Computed values

| formula | space group | theory | resistivity ρ at 300 K [uOhm cm] | observed |
|---|---|---|---|---|
| La3SnO | Pm-3m | r²SCAN | 42.0 | - |
| CsCl-type HfRu | - | PBEsol + spin-orbit coupling | 5.8 | - |
| La5PtSe4 | I4/mmm | PBEsol + spin-orbit coupling | 47.0 | - |
| NaCl-type yttrium monosulfide | - | r²SCAN | 24.0 | - |
| MgTiRh | P4/nmm | r²SCAN | 26.0 | - |
| As2Ni2Sm | P4/nmm, #129 | r²SCAN | 30.0 | - |
| Ti3GeN2 | P63/mmc | r²SCAN | 43.0 | - |
| Pt2RhSn | P4/mmm, #123 | PBEsol + spin-orbit coupling | 39.0 | - |
| AuInPdPt | Pmmm, #47 | PBEsol + spin-orbit coupling | 12.0 | - |
| CoFe8 | I4/mmm, #139 | GGA-PBEsol | 7.1 | - |
| AlGaTiZn | Pmmm, #47 | r²SCAN | 7.1 | - |
| CuMg3RhY3Zn | P-6, #174 | r²SCAN | 45.0 | - |
| Bi2GaZr6 | P-62m, #189 | PBEsol + spin-orbit coupling | 49.0 | - |
| As3In4S | I-42m, #121 | r²SCAN | 46.0 | - |
| HfMo2 | Fd-3m, #227 | PBEsol + spin-orbit coupling | 12.0 | - |
| HoZn3 | Pnma, #62 | r²SCAN | 35.0 | - |
| Ga2Zr | Cmmm, #65 | r²SCAN | 21.0 | - |
| Nb3GaC | Cmcm | r²SCAN | 49.0 | - |
| InNi4Y | F-43m, #216 | r²SCAN | 25.0 | - |
| NiSbSe | P213, #198 | r²SCAN | 31.0 | - |
| Cu4Ge4Y3 | Immm, #71 | r²SCAN | 21.0 | - |
| CaCuIn2 | Cmcm, #63 | r²SCAN | 15.0 | - |
| C15 CaPt2 | Fd-3m | r²SCAN | 25.0 | - |
| In7Pt3 | Im-3m, #229 | r²SCAN | 14.0 | - |
| zirconium carbosulfide MAX phase | P63/mmc, #194 | r²SCAN | 16.0 | resistivity 176 μΩ cm (211 MAX phase, hexagonal, ceramic, 99.2% dense, 293.15 K, four-probe) |
| AsGeLaNi2 | P4/nmm, #129 | r²SCAN | 25.0 | - |
| TiAl3-type Pd3Ta | - | PBEsol + spin-orbit coupling | 10.0 | - |
| Ga3Ir2Ti3 | P-62m, #189 | r²SCAN | 86.0 | - |
| CSeTi3 | Cmcm, #63 | r²SCAN | 62.0 | - |
| Ca3LaMg8 | R3m, #160 | r²SCAN | 31.0 | - |
| AuBa | Pnma, #62 | PBEsol + spin-orbit coupling | 59.0 | - |
| BaBi3 | Pm-3m, #221 | PBEsol + spin-orbit coupling | 85.0 | BaBi3 (P4/mmm): resistivity 160 μΩ cm (single crystal, 295 K, four-probe dc) |